Crystal	Space group	System	Theory	Remark	Result	experiment
LaCd5	P6/mmm	lattice fixed to that of LaAg5	WC	-	density of states within about 0.2 eV of the Fermi energy 0.407 states/eV per atom	-
FeCoS2	P-4m2	-	rev-vdW-DF2	-	heat of formation -0.61 eV atom⁻¹	-
K2TeI4	I4/mmm	-	DFT (r2SCAN)	without LO-TO splitting	highest optical phonon frequency at Γ 130 cm⁻¹	-
SiSe2	P3221	-	DFT (LDA)	without LO-TO splitting	highest optical phonon frequency at Γ 433 cm⁻¹	SiSe2 (bulk chain structure of edge-sharing tetrahedra, Ibam): highest zone-centre phonon 515 cm⁻¹ (Raman)
RbSbTe2	R3m	-	DFT (PBEsol)	-	lowest q = 0 optical phonon frequency ν_opt (minus sign if imaginary) 56.86 cm⁻¹	-
ordered In1.5Al0.5S3	Cm	-	PET-OMat-S+D3(BJ) (machine-learned potential)	without LO-TO splitting	highest optical phonon frequency at Γ 535 cm⁻¹	-
Rb4K2OTe2	I4/mmm	-	r²SCAN+D3(BJ)-ATM	-	V/N 35.4 Å^3/atom	-
Hf6Nb2CrIn3	Cmmm	-	DFT (PBEsol)	-	unit-cell parameter a 4.846 Å; lattice constant b 14.52 Å; lattice parameter c 6.723 Å; ρ 11.60 g/cm^3; average nearest-neighbour interatomic distance 2.873 Å	-